Crystal & Space group & System & Theory & Remark & Result & measured \\
\hline
Sr2GeTe4 & Ama2 & I substituting for Te (site 3 of 3), 1 in 16 & hybrid DFT (HSE06) & - & ΔE_sub 0.2 eV & - \\
M-yttrium orthotantalate & C2/c & vanadium substitutional on Ta, sublattice concentration 1/4 & DFT (r2SCAN) & - & theoretical maximum gap around the Fermi energy 3.037 eV; theoretical highest occupied to lowest unoccupied eigenvalue gap 3.037 eV & undoped YTaO4 (C2/c): optical gap 5.0 eV (single crystal, absorption edge from Tauc plots of polarized transmittance) \\
InTeS2 & R-3m & (10-10) facet, 4.4 Å thin film & DFT (LDA) & doubtful & density of states within about 0.2 eV of the Fermi energy 0.438 states/eV per atom & - \\
SrI2 (strontium diiodide) & Pbca & Te substitutional on I (3-fold site), sublattice concentration 1/16 & DFT (r2SCAN) & doubtful: two programs disagree under PBEsol & maximum site-projected spin moment 0.692 Bohr magnetons & - \\
NbTe3 & Cmcm & two-dimensional structure, 1 layer thick & DFT (LDA) & - & electron work function 5.1 eV & - \\
ordered In0.25Al0.75P & Cm & (010) facet, 3.9 Å thin film & PET-OMat-S (machine-learned potential) & - & specific surface energy 0.6 J m⁻² & - \\
Ca2Au3Zn6 & P-62m & (10-10) facet, 19.8 Å thin film & DFT-PBEsol & - & electron work function 3.8 eV & - \\
PdNiCu & I4mm & (110) facet, 9.4 Å thin film & vdW-DF-cx & - & density of states within about 0.2 eV of the Fermi energy 1.540 states/eV per atom; degree of spin polarisation around E_F -70.93 %; maximum site-projected spin moment 0.701 Bohr magnetons & - \\